DFT results

- MoOsB2 (space group Imm2): DFT (PBEsol) density 12.11 g/cm3, energy relative to competing phases 161 meV atom⁻¹, DOS at the Fermi level 0.35 per eV per atom
- AuCs₂I₅ (100) (space group I4mm): band alignment in G0W0 (on r2SCAN's bands) (remark: about 0.4 eV less on a face of like energy) quasiparticle barrier height min(Φe, Φh) from Si at the G_0W_0 level -0.34 eV
- La2LuGa4AlO12 (space group Ibca): hybrid DFT (HSE06) calculated band gap Eg 5.24 eV
- PtSrO₃ (space group Pbca): DFT (r2SCAN) K0 84 GPa
- Pt11Ge6 (space group P-4m2): DFT (r2SCAN) density 14.63 g/cm3, energy relative to competing phases 37 meV atom⁻¹, cohesive energy of the solid 5.44 eV atom⁻¹, DOS at the Fermi level 0.31 per eV per atom
- ReFeO₅ (space group Cc): r2SCAN+U+rVV10 density 5.13 g/cm3
- Ba₂Y₂C₅N₁₀ (space group C2/m): DFT (PBEsol) net magnetic moment μ 0.00 μB per atom
- lead zirconate (space group R3̄): DD-r2SCANH with spin-orbit coupling Eg^dir − Eg (DD-r2SCANH) 0.45 eV
- Ni₂HoB₂ (space group C2/c): DFT (r2SCAN) density 8.53 g/cm3, energy relative to competing phases -22 meV atom⁻¹, DOS at the Fermi level 0.44 per eV per atom
- Cs₅Ge₃ (100) (space group P4̄b2): DFT (r2SCAN) surface formation energy 0.11 J/m²
- L11 NiCu (space group R-3m), (0001) surface: DFT (r2SCAN) surface formation energy 1.89 J/m²
- Ta₃In₂Ba₆TlO₁₈ (space group I4/m): DFT (r2SCAN) density 7.96 g/cm3, cohesive energy of the solid 5.99 eV atom⁻¹
- LaRhZnSi2 (space group I-4m2): DFT (r2SCAN) mean formation energy of a set of vacancies 1.74 eV
- UY₇Tl₄Cl₂₈ (space group P1), gap: HSE06, wavelength: 589, thickness: 500: r2SCAN+rVV10 with independent particles and HSE06's gap, at 589 nm n at 589 nm (for ħω < direct Eg) 1.90, birefringence at 589 nm (if below the direct band gap) 0.059
- Ir₉O (space group C2/m): DFT (r2SCAN) K0 333 GPa
- Ni₂Fe₃Mn₃Zr₄ (space group P6̄m2): DFT (r2SCAN) E_f -0.21 eV atom⁻¹
- PbCu23GeAs7S32 (space group Cm): DFT (r2SCAN) E_f -0.27 eV atom⁻¹
- Ca₄SiTe₂ (103) (space group I4̄2d): DFT (r2SCAN) surface formation energy 0.60 J/m²
- TlTi₆B₁₁ (space group Cmmm): DFT (r2SCAN) (remark: the magnetic order is undecided) net magnetic moment μ 0.01 μB per atom
- AgLiNa₂O₂ (space group Ibam): DD-RSH-CAM with spin-orbit coupling calculated band gap Eg 3.50 eV
- Sn₁₂RaTe₁₃ (space group P1): r2SCAN+rVV10 K0 33 GPa
- Zr₂Al₃Nd₁₂N₁₂ (space group P3̄m1): DFT (r2SCAN) E_f -1.41 eV atom⁻¹
- TiGe₂O₆ (space group C2): DFT (r2SCAN) E_f -2.24 eV atom⁻¹
- LaSrSiO₃N (space group Pnma): DFT (r2SCAN) density 5.35 g/cm3, energy relative to competing phases 24 meV atom⁻¹, cohesive energy of the solid 6.29 eV atom⁻¹
- GaPt₈Sr₇OF₄₇ (space group P1): r2SCAN0 calculated Eg^dir 4.56 eV, density 5.53 g/cm3, energy relative to competing phases 55 meV atom⁻¹
- SnPb₂HgCa₂As₂Se₂ (space group R3̄m): r2SCAN+rVV10 E_f -0.84 eV atom⁻¹
- λ-Ta2O5 (space group Pbam): hybrid DFT (HSE06) calculated Eg^dir 3.77 eV, density 8.53 g/cm3, energy relative to competing phases 32 meV atom⁻¹ [experiment: Ta2O5 (Amm2): band gap = 4.0 eV (powder, diffuse reflectance); Ta2O5 (rhombic): density = 8.2 g/cm³]
- AlSc₃O₆ (space group R3̄): r2SCAN+rVV10 average volume per atom 10.9 Å³/atom
- In₂CaTe₄ (space group R3̄m): r2SCAN+rVV10 E_f -0.81 eV atom⁻¹
- MoSi₂P₄ (space group R3m): the study of doping limits (r2SCAN+rVV10, against HSE06's band edges) p-type pinning energy relative to the VBM -0.51 eV, n-type pinning energy below the CBM -0.95 eV
- Mg₂Ag₃AsO₆ (space group C2/m): DFT (r2SCAN) E_f -1.55 eV atom⁻¹
- 1T-chromium diselenide (0001), slab: large: BEEF-vdW, on RPBE's structures BEEF-vdW oxygen adsorption energy E_ads 2.37 eV, E_ads of OOH (BEEF-vdW) 4.09 eV, oxygen adsorption energy minus OOH adsorption energy calculated with the BEEF-vdW functional -1.73 eV